First-principles data

With r2SCAN, we obtain for Cs2Ac2SeS3 (Pm, no. 6) (ε_[100] = +0.8%, uniaxial) a lattice constant a of 7.884 Å, a lattice constant b of 4.506 Å, a lattice constant c of 8.587 Å, a density of 5.112 g/cm³, a mean distance to the nearest neighbour of 3.180 Å and a shortest distance from Ac to its first shell of neighbours of 3.015 Å.
With r2SCAN, we obtain for ScPtF6 (P-1, no. 2) a lattice constant a of 5.120 Å, a lattice constant c of 5.553 Å, a density of 5.295 g/cm³ and a mean distance to the nearest neighbour of 1.974 Å.
Calculations on Zn3V2O8 (Cmce) with HSE06 yield a lattice constant a of 6.102 Å, a lattice constant b of 11.55 Å, a lattice constant c of 8.255 Å, a density of 4.864 g/cm³, a mean distance to the nearest neighbour of 1.778 Å and a mean distance from Zn to its 6 nearest neighbours of 2.114 Å. Experiment gives it a = 6.088, b = 11.489, c = 8.28 Å (single crystal, single-crystal X-ray diffraction, on the paper's own axes) and a density of 5000 kg/m³.
With PBEsol, we obtain for EuAgSeF (P4/nmm, no. 129) (ε_[110] = +2%, uniaxial) a lattice constant a of 4.097 Å, a lattice constant c of 9.013 Å, a density of 7.858 g/cm³, a mean distance to the nearest neighbour of 2.620 Å, a shortest distance from Se to its first shell of neighbours of 2.755 Å and a longest distance from Se to its first shell of neighbours of 2.755 Å. In experiments on unstrained EuAgSeF (P4/nmm), a = 4.154 Å (powder, Rietveld refinement).
With r2SCAN, we obtain for RbZn2BO3Cl2 (R32, no. 155) (at a pressure of 3 GPa) a lattice constant a of 4.958 Å, a lattice constant c of 24.95 Å, a density of 3.246 g/cm³, a mean distance to the nearest neighbour of 1.878 Å, a shortest distance from O to its first shell of neighbours of 1.369 Å and a longest distance from O to its first shell of neighbours of 1.369 Å. As measured, RbZn2BO3Cl2 (R32) at ambient pressure has a = 4.961, c = 27.221 Å (single crystal, 293 K, single-crystal X-ray diffraction).
Calculations on Cs2CaCd2Se4 (C2/m, no. 12) with r2SCAN yield a lattice constant a of 16.56 Å, a lattice constant b of 4.385 Å, a lattice constant c of 8.457 Å, a density of 4.812 g/cm³, a mean distance to the nearest neighbour of 2.903 Å and a β of the conventional cell of 108.0 °.
Calculations on In4P2AsSb (P3m1, no. 156) with r2SCAN yield a lattice constant a of 4.315 Å, a lattice constant c of 14.23 Å, a density of 5.195 g/cm³, a mean distance to the nearest neighbour of 2.615 Å, a shortest distance from Sb to its first shell of neighbours of 2.744 Å and a longest distance from Sb to its first shell of neighbours of 2.833 Å.
With r2SCAN, we obtain for WPd3 (I4/mmm, no. 139) (at a pressure of 10 GPa) a lattice constant a of 3.803 Å, a lattice constant c of 7.876 Å, a density of 14.67 g/cm³, a mean distance to the nearest neighbour of 2.689 Å, a shortest distance from W to its first shell of neighbours of 2.689 Å and a longest distance from W to its first shell of neighbours of 2.737 Å.